Computed values

1. La3YO6 [Ia-3]: Boltzmann equation in r2SCAN ratio of coherence conductivity κc to total lattice thermal conductivity κL at room temperature (BTE with the r2SCAN functional) 10.00 %, lattice thermal conductivity anisotropy ratio κ_max/κ_min at room temperature (BTE, r2SCAN) 1.00, minimum over directions of the r2SCAN lattice thermal conductivity (LTC) at room temperature 6.40 W/(m K), mean relative phonon linewidth at room temperature (BTE, r2SCAN) 2.10 %, mean κ_lat at room temperature obtained by solving the phonon Boltzmann equation with r2SCAN force constants 6.42 W/(m K)
2. Ga3AsS3 [Pmn21]: Boltzmann equation in r2SCAN+rVV10 ratio of coherence conductivity κc to total lattice thermal conductivity κL at room temperature (BTE with the r2SCAN functional) 0.99 %, lattice thermal conductivity anisotropy ratio κ_max/κ_min at room temperature (BTE, r2SCAN) 3.84, r2SCAN BTE phonon thermal conductivity κph in the direction of poorest heat conduction at room temperature 4.76 W/(m K), mean relative phonon linewidth at room temperature (BTE, r2SCAN) 0.95 %, direction-averaged lattice thermal conductivity κL at room temperature from dispersion-corrected r2SCAN 10.7 W/(m K)
3. thallium indium selenide [R-3m]: Boltzmann equation in r2SCAN+rVV10 ratio of coherence conductivity κc to total lattice thermal conductivity κL at room temperature (BTE with the r2SCAN functional) 15.34 %, lattice thermal conductivity anisotropy ratio κ_max/κ_min at room temperature (BTE, r2SCAN) 1.43, r2SCAN BTE phonon thermal conductivity κph in the direction of poorest heat conduction at room temperature 0.81 W/(m K), mean relative phonon linewidth at room temperature (BTE, r2SCAN) 5.97 %, mean κ_lat at room temperature obtained by solving the phonon Boltzmann equation with r2SCAN force constants 1.04 W/(m K)
4. Mg2SnGeP4 [I-4]: Boltzmann equation in r2SCAN ratio of coherence conductivity κc to total lattice thermal conductivity κL at room temperature (BTE with the r2SCAN functional) 0.57 %, lattice thermal conductivity anisotropy ratio κ_max/κ_min at room temperature (BTE, r2SCAN) 1.09, r2SCAN BTE phonon thermal conductivity κph in the direction of poorest heat conduction at room temperature 17.74 W/(m K), mean relative phonon linewidth at room temperature (BTE, r2SCAN) 0.72 %, lattice thermal conductivity (κxx + κyy + κzz)/3 at room temperature in r2SCAN 18.3 W/(m K)
5. PtPbSe3 [R-3]: Boltzmann equation in r2SCAN+rVV10 ratio of coherence conductivity κc to total lattice thermal conductivity κL at room temperature (BTE with the r2SCAN functional) 3.47 %, lattice thermal conductivity anisotropy ratio κ_max/κ_min at room temperature (BTE, r2SCAN) 2.25, r2SCAN BTE phonon thermal conductivity κph in the direction of poorest heat conduction at room temperature 1.21 W/(m K), mean relative phonon linewidth at room temperature (BTE, r2SCAN) 1.24 %, mean κ_lat at room temperature obtained by solving the phonon Boltzmann equation with r2SCAN force constants 2.21 W/(m K)
6. colquiriite-type lithium strontium hexafluoroaluminate: Boltzmann equation in r2SCAN ratio of coherence conductivity κc to total lattice thermal conductivity κL at room temperature (BTE with the r2SCAN functional) 22.00 %, lattice thermal conductivity anisotropy ratio κ_max/κ_min at room temperature (BTE, r2SCAN) 1.09, r2SCAN BTE phonon thermal conductivity κph in the direction of poorest heat conduction at room temperature 2.32 W/(m K), mean relative phonon linewidth at room temperature (BTE, r2SCAN) 6.10 %, lattice thermal conductivity (κxx + κyy + κzz)/3 at room temperature in r2SCAN 2.4 W/(m K); vs measured: thermal conductivity = 3.3 W/(m K) (trigonal, 300 K)
7. gallium mononitride [P42/mnm]: Boltzmann equation in r2SCAN ratio of coherence conductivity κc to total lattice thermal conductivity κL at room temperature (BTE with the r2SCAN functional) 0.11 %, lattice thermal conductivity anisotropy ratio κ_max/κ_min at room temperature (BTE, r2SCAN) 1.36, r2SCAN BTE phonon thermal conductivity κph in the direction of poorest heat conduction at room temperature 134.69 W/(m K), mean relative phonon linewidth at room temperature (BTE, r2SCAN) 0.55 %, mean κ_lat at room temperature obtained by solving the phonon Boltzmann equation with r2SCAN force constants 150.95 W/(m K), isotropically averaged lattice contribution to the thermal conductivity for a crystallite size of 20 nm at room temperature (DFT, r2SCAN) 13.9 W/(m K); vs measured: GaN (wurtzite, P63mc): thermal conductivity = 2.2 W/(cm K), or 220 W/(m K) (300 K)
8. wurtzite zinc monoxide [P63mc]: Boltzmann equation in r2SCAN ratio of coherence conductivity κc to total lattice thermal conductivity κL at room temperature (BTE with the r2SCAN functional) 0.19 %, lattice thermal conductivity anisotropy ratio κ_max/κ_min at room temperature (BTE, r2SCAN) 1.14, r2SCAN BTE phonon thermal conductivity κph in the direction of poorest heat conduction at room temperature 46.57 W/(m K), mean relative phonon linewidth at room temperature (BTE, r2SCAN) 0.77 %, mean κ_lat at room temperature obtained by solving the phonon Boltzmann equation with r2SCAN force constants 48.80 W/(m K); vs measured: thermal conductivity = 60 W/(m K) (300 K)
9. Cd2AsI [Pbam]: Boltzmann equation in r2SCAN+rVV10 ratio of coherence conductivity κc to total lattice thermal conductivity κL at room temperature (BTE with the r2SCAN functional) 15.74 %, lattice thermal conductivity anisotropy ratio κ_max/κ_min at room temperature (BTE, r2SCAN) 2.18, r2SCAN BTE phonon thermal conductivity κph in the direction of poorest heat conduction at room temperature 0.45 W/(m K), mean relative phonon linewidth at room temperature (BTE, r2SCAN) 5.38 %, direction-averaged lattice thermal conductivity κL at room temperature from dispersion-corrected r2SCAN 0.73 W/(m K)
10. TlCu3In6SiTe13 [P1]: Boltzmann equation in r2SCAN+rVV10 ratio of coherence conductivity κc to total lattice thermal conductivity κL at room temperature (BTE with the r2SCAN functional) 32.00 %, lattice thermal conductivity anisotropy ratio κ_max/κ_min at room temperature (BTE, r2SCAN) 1.28, r2SCAN BTE phonon thermal conductivity κph in the direction of poorest heat conduction at room temperature 0.32 W/(m K), mean relative phonon linewidth at room temperature (BTE, r2SCAN) 3.30 %, direction-averaged lattice thermal conductivity κL at room temperature from dispersion-corrected r2SCAN 0.37 W/(m K)
11. ordered SiTe0.5S1.5 [P2221]: Boltzmann equation in r2SCAN+rVV10 ratio of coherence conductivity κc to total lattice thermal conductivity κL at room temperature (BTE with the r2SCAN functional) 1.80 %, lattice thermal conductivity anisotropy ratio κ_max/κ_min at room temperature (BTE, r2SCAN) 1.18, r2SCAN BTE phonon thermal conductivity κph in the direction of poorest heat conduction at room temperature 3.81 W/(m K), mean relative phonon linewidth at room temperature (BTE, r2SCAN) 0.70 %, direction-averaged lattice thermal conductivity κL at room temperature from dispersion-corrected r2SCAN 4.2 W/(m K)
12. AuCdCuSiTe4 [Pc]: Boltzmann equation in r2SCAN+rVV10 ratio of coherence conductivity κc to total lattice thermal conductivity κL at room temperature (BTE with the r2SCAN functional) 28.66 %, lattice thermal conductivity anisotropy ratio κ_max/κ_min at room temperature (BTE, r2SCAN) 1.37, r2SCAN BTE phonon thermal conductivity κph in the direction of poorest heat conduction at room temperature 0.37 W/(m K), mean relative phonon linewidth at room temperature (BTE, r2SCAN) 6.45 %
13. ordered Mg0.75Cd0.25Sb2 [P1]: Boltzmann equation in r2SCAN+rVV10 ratio of coherence conductivity κc to total lattice thermal conductivity κL at room temperature (BTE with the r2SCAN functional) 1.21 %, lattice thermal conductivity anisotropy ratio κ_max/κ_min at room temperature (BTE, r2SCAN) 1.32, r2SCAN BTE phonon thermal conductivity κph in the direction of poorest heat conduction at room temperature 2.59 W/(m K), mean relative phonon linewidth at room temperature (BTE, r2SCAN) 1.18 %, mean κ_lat at room temperature obtained by solving the phonon Boltzmann equation with r2SCAN force constants 2.98 W/(m K)
14. ordered K0.5Na0.5AlSb4 [P21/m]: Boltzmann equation in r2SCAN+rVV10 ratio of coherence conductivity κc to total lattice thermal conductivity κL at room temperature (BTE with the r2SCAN functional) 11.24 %, lattice thermal conductivity anisotropy ratio κ_max/κ_min at room temperature (BTE, r2SCAN) 3.98, r2SCAN BTE phonon thermal conductivity κph in the direction of poorest heat conduction at room temperature 0.49 W/(m K), mean relative phonon linewidth at room temperature (BTE, r2SCAN) 2.80 %, mean κ_lat at room temperature obtained by solving the phonon Boltzmann equation with r2SCAN force constants 0.98 W/(m K)
15. Hf7CeO16 [P1]: Boltzmann equation in r2SCAN ratio of coherence conductivity κc to total lattice thermal conductivity κL at room temperature (BTE with the r2SCAN functional) 10.89 %, lattice thermal conductivity anisotropy ratio κ_max/κ_min at room temperature (BTE, r2SCAN) 1.20, r2SCAN BTE phonon thermal conductivity κph in the direction of poorest heat conduction at room temperature 5.37 W/(m K), mean relative phonon linewidth at room temperature (BTE, r2SCAN) 2.06 %, lattice thermal conductivity (κxx + κyy + κzz)/3 at room temperature in r2SCAN 5.9 W/(m K)
16. Be4B6O12S [R3c]: Boltzmann equation in r2SCAN ratio of coherence conductivity κc to total lattice thermal conductivity κL at room temperature (BTE with the r2SCAN functional) 24.43 %, lattice thermal conductivity anisotropy ratio κ_max/κ_min at room temperature (BTE, r2SCAN) 1.14, r2SCAN BTE phonon thermal conductivity κph in the direction of poorest heat conduction at room temperature 4.59 W/(m K), mean relative phonon linewidth at room temperature (BTE, r2SCAN) 3.17 %, lattice thermal conductivity (κxx + κyy + κzz)/3 at room temperature in r2SCAN 4.8 W/(m K)
17. chalcopyrite zinc tin diphosphide [I-42d]: Boltzmann equation in r2SCAN ratio of coherence conductivity κc to total lattice thermal conductivity κL at room temperature (BTE with the r2SCAN functional) 0.45 %, lattice thermal conductivity anisotropy ratio κ_max/κ_min at room temperature (BTE, r2SCAN) 1.02, r2SCAN BTE phonon thermal conductivity κph in the direction of poorest heat conduction at room temperature 37.97 W/(m K), mean relative phonon linewidth at room temperature (BTE, r2SCAN) 0.36 %, lattice thermal conductivity (κxx + κyy + κzz)/3 at room temperature in r2SCAN 38.28 W/(m K); vs measured: thermal conductivity = 4.2 W/(m K) (polycrystal, 300 K, flash thermal diffusivity)
18. Ag2ZnSnS4 [Pmn21]: Boltzmann equation in r2SCAN+rVV10 ratio of coherence conductivity κc to total lattice thermal conductivity κL at room temperature (BTE with the r2SCAN functional) 9.93 %, lattice thermal conductivity anisotropy ratio κ_max/κ_min at room temperature (BTE, r2SCAN) 2.13, r2SCAN BTE phonon thermal conductivity κph in the direction of poorest heat conduction at room temperature 0.88 W/(m K), mean fractional phonon linewidth ⟨Γ/ω⟩ at room temperature from vdW-corrected r²SCAN 3.4 %, mean κ_lat at room temperature obtained by solving the phonon Boltzmann equation with r2SCAN force constants 1.29 W/(m K)
19. KInSb3P [P21/m]: Boltzmann equation in r2SCAN ratio of coherence conductivity κc to total lattice thermal conductivity κL at room temperature (BTE with the r2SCAN functional) 2.54 %, lattice thermal conductivity anisotropy ratio κ_max/κ_min at room temperature (BTE, r2SCAN) 4.51, r2SCAN BTE phonon thermal conductivity κph in the direction of poorest heat conduction at room temperature 0.95 W/(m K), mean relative phonon linewidth at room temperature (BTE, r2SCAN) 1.40 %, mean κ_lat at room temperature obtained by solving the phonon Boltzmann equation with r2SCAN force constants 2.35 W/(m K)
20. InGeTe3 [P-31m]: Boltzmann equation in r2SCAN+rVV10 ratio of coherence conductivity κc to total lattice thermal conductivity κL at room temperature (BTE with the r2SCAN functional) 6.00 %, lattice thermal conductivity anisotropy ratio κ_max/κ_min at room temperature (BTE, r2SCAN) 2.98, r2SCAN BTE phonon thermal conductivity κph in the direction of poorest heat conduction at room temperature 0.76 W/(m K), mean relative phonon linewidth at room temperature (BTE, r2SCAN) 2.70 %, mean κ_lat at room temperature obtained by solving the phonon Boltzmann equation with r2SCAN force constants 1.75 W/(m K); vs measured: InGeTe3 (R-3): thermal conductivity = 0.78 W/(m K) (polycrystal, 295 K, laser flash with Dulong-Petit heat capacity)
21. Heusler AlVFe2: Boltzmann equation in r2SCAN ratio of coherence conductivity κc to total lattice thermal conductivity κL at room temperature (BTE with the r2SCAN functional) 0.16 %, lattice thermal conductivity anisotropy ratio κ_max/κ_min at room temperature (BTE, r2SCAN) 1.00, r2SCAN BTE phonon thermal conductivity κph in the direction of poorest heat conduction at room temperature 89.46 W/(m K), mean relative phonon linewidth at room temperature (BTE, r2SCAN) 0.16 %, lattice thermal conductivity (κxx + κyy + κzz)/3 at room temperature in r2SCAN 89.46 W/(m K); vs measured: thermal conductivity = 27 W/(m K) (298 K)
22. beryllium selenate [P3121]: Boltzmann equation in r2SCAN+rVV10 ratio of coherence conductivity κc to total lattice thermal conductivity κL at room temperature (BTE with the r2SCAN functional) 5.44 %, lattice thermal conductivity anisotropy ratio κ_max/κ_min at room temperature (BTE, r2SCAN) 1.86, r2SCAN BTE phonon thermal conductivity κph in the direction of poorest heat conduction at room temperature 5.33 W/(m K), mean relative phonon linewidth at room temperature (BTE, r2SCAN) 1.50 %, direction-averaged lattice thermal conductivity κL at room temperature from dispersion-corrected r2SCAN 6.9 W/(m K)
23. magnesium cobaltite [Pnma]: Boltzmann equation in r2SCAN ratio of coherence conductivity κc to total lattice thermal conductivity κL at room temperature (BTE with the r2SCAN functional) 4.57 %, lattice thermal conductivity anisotropy ratio κ_max/κ_min at room temperature (BTE, r2SCAN) 3.88, r2SCAN BTE phonon thermal conductivity κph in the direction of poorest heat conduction at room temperature 6.77 W/(m K), mean relative phonon linewidth at room temperature (BTE, r2SCAN) 1.17 %, mean κ_lat at room temperature obtained by solving the phonon Boltzmann equation with r2SCAN force constants 14.21 W/(m K)
24. ordered MgTe0.5S0.5 [I-42d]: Boltzmann equation in r2SCAN+rVV10 ratio of coherence conductivity κc to total lattice thermal conductivity κL at room temperature (BTE with the r2SCAN functional) 1.38 %, lattice thermal conductivity anisotropy ratio κ_max/κ_min at room temperature (BTE, r2SCAN) 1.04, vdW-corrected r2SCAN phonon thermal conductivity κph in the direction of poorest heat conduction at room temperature 8.20 W/(m K), mean relative phonon linewidth at room temperature (BTE, r2SCAN) 0.85 %, mean κ_lat at room temperature obtained by solving the phonon Boltzmann equation with r2SCAN force constants 8.45 W/(m K)
25. BiNaTeSe [F-43m]: Boltzmann equation in r2SCAN+rVV10 ratio of coherence conductivity κc to total lattice thermal conductivity κL at room temperature (BTE with the r2SCAN functional) 21.16 %, lattice thermal conductivity anisotropy ratio κ_max/κ_min at room temperature (BTE, r2SCAN) 1.00, r2SCAN BTE phonon thermal conductivity κph in the direction of poorest heat conduction at room temperature 1.09 W/(m K), mean relative phonon linewidth at room temperature (BTE, r2SCAN) 4.83 %, mean κ_lat at room temperature obtained by solving the phonon Boltzmann equation with r2SCAN force constants 1.09 W/(m K)
26. CuGa3As2Te2 [P-4m2]: Boltzmann equation in r2SCAN+rVV10 ratio of coherence conductivity κc to total lattice thermal conductivity κL at room temperature (BTE with the r2SCAN functional) 0.48 %, lattice thermal conductivity anisotropy ratio κ_max/κ_min at room temperature (BTE, r2SCAN) 1.58, r2SCAN BTE phonon thermal conductivity κph in the direction of poorest heat conduction at room temperature 9.88 W/(m K), mean relative phonon linewidth at room temperature (BTE, r2SCAN) 0.69 %, direction-averaged lattice thermal conductivity κL at room temperature from dispersion-corrected r2SCAN 13.7 W/(m K)
27. ZnAg2GeTe4 [Pc]: Boltzmann equation in r2SCAN+rVV10 ratio of coherence conductivity κc to total lattice thermal conductivity κL at room temperature (BTE with the r2SCAN functional) 15.64 %, lattice thermal conductivity anisotropy ratio κ_max/κ_min at room temperature (BTE, r2SCAN) 1.32, r2SCAN BTE phonon thermal conductivity κph in the direction of poorest heat conduction at room temperature 0.80 W/(m K), mean relative phonon linewidth at room temperature (BTE, r2SCAN) 4.03 %, mean κ_lat at room temperature obtained by solving the phonon Boltzmann equation with r2SCAN force constants 0.90 W/(m K)
28. ordered Mg0.5Hg0.5Te [R3m]: Boltzmann equation in r2SCAN+rVV10 ratio of coherence conductivity κc to total lattice thermal conductivity κL at room temperature (BTE with the r2SCAN functional) 5.00 %, lattice thermal conductivity anisotropy ratio κ_max/κ_min at room temperature (BTE, r2SCAN) 1.57, r2SCAN BTE phonon thermal conductivity κph in the direction of poorest heat conduction at room temperature 1.13 W/(m K), mean relative phonon linewidth at room temperature (BTE, r2SCAN) 5.80 %, mean κ_lat at room temperature obtained by solving the phonon Boltzmann equation with r2SCAN force constants 1.56 W/(m K)
29. SnZn3K2P4 [Cm]: Boltzmann equation in r2SCAN ratio of coherence conductivity κc to total lattice thermal conductivity κL at room temperature (BTE with the r2SCAN functional) 6.20 %, lattice thermal conductivity anisotropy ratio κ_max/κ_min at room temperature (BTE, r2SCAN) 3.15, r2SCAN BTE phonon thermal conductivity κph in the direction of poorest heat conduction at room temperature 0.99 W/(m K), mean relative phonon linewidth at room temperature (BTE, r2SCAN) 3.05 %, lattice thermal conductivity (κxx + κyy + κzz)/3 at room temperature in r2SCAN 2.3 W/(m K)
30. SnBeSb2 [I-42d]: Boltzmann equation in r2SCAN+rVV10 ratio of coherence conductivity κc to total lattice thermal conductivity κL at room temperature (BTE with the r2SCAN functional) 0.43 %, lattice thermal conductivity anisotropy ratio κ_max/κ_min at room temperature (BTE, r2SCAN) 1.15, r2SCAN BTE phonon thermal conductivity κph in the direction of poorest heat conduction at room temperature 18.27 W/(m K), mean relative phonon linewidth at room temperature (BTE, r2SCAN) 0.45 %, mean κ_lat at room temperature obtained by solving the phonon Boltzmann equation with r2SCAN force constants 20.07 W/(m K)
31. delafossite copper indium oxide: Boltzmann equation in r2SCAN ratio of coherence conductivity κc to total lattice thermal conductivity κL at room temperature (BTE with the r2SCAN functional) 0.37 %, lattice thermal conductivity anisotropy ratio κ_max/κ_min at room temperature (BTE, r2SCAN) 1.41, r2SCAN BTE phonon thermal conductivity κph in the direction of poorest heat conduction at room temperature 26.56 W/(m K), mean relative phonon linewidth at room temperature (BTE, r2SCAN) 1.11 %, lattice thermal conductivity (κxx + κyy + κzz)/3 at room temperature in r2SCAN 30.2 W/(m K)
32. GaIn3LiP3TeS [P2]: Boltzmann equation in r2SCAN+rVV10 ratio of coherence conductivity κc to total lattice thermal conductivity κL at room temperature (BTE with the r2SCAN functional) 0.97 %, lattice thermal conductivity anisotropy κ_max/κ_min at room temperature (dispersion-corrected r2SCAN) 2.6, vdW-corrected r2SCAN phonon thermal conductivity κph in the direction of poorest heat conduction at room temperature 4.60 W/(m K), mean fractional phonon linewidth ⟨Γ/ω⟩ at room temperature from vdW-corrected r²SCAN 0.6 %, mean κ_lat at room temperature obtained by solving the phonon Boltzmann equation with r2SCAN force constants 9.28 W/(m K)